DFT results

Compound & Space group & Case & Method & Remark & Result & experimental value \\
\hline
VHf2Se6 & - & two-dimensional (2D) nanosheet & WC & - & work function φ 5.41 eV & - \\
α-germanium monotelluride & - & +1.5% biaxial strain in the (0001) plane, other dimensions held & revPBE & - & lowest zone-center optical phonon frequency (negative if imaginary) 64.60 1/cm & - \\
RbCuAlN2 & P-4m2 & -0.5% biaxial strain in the (001) plane & PBE & - & a-axis length 3.666 Å; c-axis length 6.369 Å; mass per unit volume 3.957 g/cm3; ⟨d_NN⟩ 2.196 Å; shortest Cu–neighbor distance in the first coordination shell 1.985 Å; maximum first-shell bond length around copper 1.985 Å & - \\
Bi4Sb2Te5Se & P3m1, No. 156 & - & PBE+D3(BJ) & - & V/N 32.1 Å3/atom & - \\
lead(II) selenide & - & two-dimensional (2D) nanosheet, -0.5% uniaxial strain in its plane, at right angles to a shortest lattice vector & LDA & doubtful & hole effective mass (harmonic mean over directions) 0.112 m0 & - \\
ZnCdO2 & P3m1, No. 156 & +1.5% uniaxial strain along [0001] & PBEsol & - & a-axis length 3.364 Å; c-axis length 17.12 Å; mass per unit volume 6.228 g/cm3; ⟨d_NN⟩ 2.052 Å; shortest Zn–neighbor distance in the first coordination shell 1.944 Å; maximum first-shell bond length around zinc 2.033 Å & - \\
TaSb & P63/mmc, No. 194 & - & PBE & - & V/N 23.1 Å3/atom & - \\
niobium ditelluride & R3m, No. 160 & on the lattice of MoTe2 & r2SCAN+rVV10 & - & lowest zone-center optical phonon frequency (negative if imaginary) 101.1 1/cm & - \\
Cd5MgS6 & P31m, No. 157 & +3% uniaxial strain along [0001] & r2SCAN & - & a-axis length 7.102 Å; c-axis length 6.927 Å; mass per unit volume 4.274 g/cm3; ⟨d_NN⟩ 2.512 Å; shortest Mg–neighbor distance in the first coordination shell 2.455 Å; maximum first-shell bond length around magnesium 2.473 Å & - \\
Ga2InP3 & Imm2, No. 44 & +2% biaxial strain in the (001) plane, other dimensions held & GW (G₀W₀@PBE) & - & computed lowest direct bandgap 1.740 eV & - \\
Y2In2AlN5 & R-3m & +1% biaxial strain in the (0001) plane & PET-OMAD-S (machine-learned potential) & - & V/N 12.5 Å3/atom & - \\
In5PSb4 & R3m, No. 160 & - & PET-OMat-S (machine-learned potential) & without LO-TO splitting & top zone-centre optical mode 281 1/cm & - \\
WTa5N3 & Cm, No. 8 & - & RPBE & - & mean density of states in a window of roughly ±0.2 eV centred on E_F 0.453 states/eV per atom & - \\
lithium metatitanate & C2/c, No. 15 & -2.4% biaxial strain in the (001) plane & rigid-ion Morse (force field) & - & V/N 8.6 Å3/atom & - \\
PbGe2Se3 & P-3m1, No. 164 & +0.8% biaxial strain in the (0001) plane & PBEsol & - & E(ε) − E(0) 0.818 meV/atom; average in-plane stress (tensile positive) 0.745 GPa & - \\
L12 CuAu3 & - & +1.5% biaxial strain in the (001) plane, other dimensions held & PBEsol & doubtful & mean density of states in a window of roughly ±0.2 eV centred on E_F 0.274 states/eV per atom & - \\
TlScS2 & P63/mmc & -1% biaxial strain in the (0001) plane & PBEsol & without LO-TO splitting & top zone-centre optical mode 369 1/cm & - \\
AuSe2NbO7 & Cmcm, No. 63 & on the lattice of AgSe2NbO7 & r2SCAN+D3(BJ) & - & ⟨d_NN⟩ 1.818 Å; ⟨d⟩ from the Au site to its 4 NNs 2.401 Å & - \\
ReMo3S5Se3 & Cm, No. 8 & +2.4% biaxial strain in the (100) plane, other dimensions held & GFN1-xTB (tight binding) & - & mean density of states in a window of roughly ±0.4 eV centred on E_F 0.254 states/eV per atom & - \\
SnZrS4 & - & two-dimensional (2D) nanosheet, -0.5% biaxial strain in its plane & PBEsol & - & ionization energy 6.54 eV & - \\
Sn4GeSiO8 & P3m1, No. 156 & - & MACE-MPA-0 (machine-learned potential) & without LO-TO splitting & top zone-centre optical mode 824 1/cm & - \\
Zr2P & P-62m, No. 189 & - & PBEsol & - & computed bandgap 0.00 eV & - \\
GaIn4BSb6 & Cm, No. 8 & - & LDA & - & mean density of states in a window of roughly ±0.4 eV centred on E_F 0.100 states/eV per atom & - \\
WSnSe4 & P2/m, No. 10 & at 4 GPa & rev-vdW-DF2 & - & V/N 22.1 Å3/atom & - \\
AlNbTiC & P-3m1, No. 164 & P-3m1 order with 0% unlike pairs & LDA & - & computed bandgap 0.00 eV & - \\
Ag3Cu3Sn2 & Pmm2 & - & LDA & - & a-axis length 4.469 Å; b-axis length 5.714 Å; c-axis length 4.891 Å; mass per unit volume 9.994 g/cm3; ⟨d_NN⟩ 2.702 Å; shortest Cu–neighbor distance in the first coordination shell 2.660 Å & - \\
CrNb & R-3m, No. 166 & - & PBE & - & mass per unit volume 7.833 g/cm3; ⟨d_NN⟩ 2.617 Å; a-axis length 3.011 Å; c-axis length 11.73 Å; ⟨d⟩ from the Cr site to its 6 NNs 2.617 Å & - \\
Au4CuIn2Sn & Pmm2 & at 12 GPa & PET-OMat-S (machine-learned potential) & - & V/N 18.1 Å3/atom & - \\
CdTeMoO6 & P-421m, No. 113 & - & PBE+D3(BJ) & - & lowest zone-center optical phonon frequency (negative if imaginary) 45.33 1/cm & - \\
SiGe7 & P3m1 & -4.5% uniaxial strain along [0001] & PBEsol & - & a-axis length 4.028 Å; c-axis length 12.49 Å; mass per unit volume 5.076 g/cm3; ⟨d_NN⟩ 2.397 Å; shortest Si–neighbor distance in the first coordination shell 2.348 Å; maximum first-shell bond length around silicon 2.422 Å & - \\
ferrous sulfide & P4/nmm, No. 129 & -0.8% biaxial strain in the (001) plane & PBE+D3(BJ) & - & V/N 15.5 Å3/atom & unstrained FeS (P4/nmm): volume 16.98 Å³/atom (diffraction) \\
WLuAs3 & R-3c, No. 167 & - & PET-MAD-S 1.6 (machine-learned potential) & - & single-crystal elastic constant C11 150.8 GPa; single-crystal elastic constant C12 173.8 GPa; single-crystal elastic constant C13 71.17 GPa; single-crystal elastic constant C33 130.5 GPa; single-crystal elastic constant C44 54.51 GPa & - \\